[RPBE] monoclinic LaSbS2Br2 (P21/c) (remark: it relaxed far from the starting structure): ΔEf = -1.30 eV/atom
[PBE0] OsSe2 (Pa-3): ΔEf = -0.36 eV/atom; vs experiment: formation enthalpy -120.1 kJ/mol (298.15 K)
[DFT (PBEsol)] rock salt lead(II) telluride: ΔEf = -0.36 eV/atom; vs experiment: formation enthalpy -70.8 kJ/mol, or -0.36688 eV/atom (altaite, 298.15 K)
[DFT (PBE)] Ba5Nb4O15 (P-3m1): ΔEf = -2.93 eV/atom
[revTPSS] MnP-type PtGe (Pnma): ΔEf = -0.49 eV/atom; vs experiment: formation enthalpy -91 kJ/mol, or -0.47 eV per atom (by direct synthesis calorimetry)
[BEEF-vdW] tetragonal HgF (mercury(I) fluoride) (I4/mmm): ΔEf = -1.20 eV/atom; vs experiment: formation enthalpy -492 kJ/mol for Hg2F2, or -1.27 eV/atom (tetragonal, 298 K)
[revTPSS] cubic Bi12GeO20 (I23): ΔEf = -1.30 eV/atom
[r²SCANh] zircon-type lutetium orthophosphate (I41/amd): ΔEf = -3.30 eV/atom; vs experiment: formation enthalpy -1956 kJ/mol, or -3.378 eV/atom (powder, 298.15 K, oxide-melt solution calorimetry)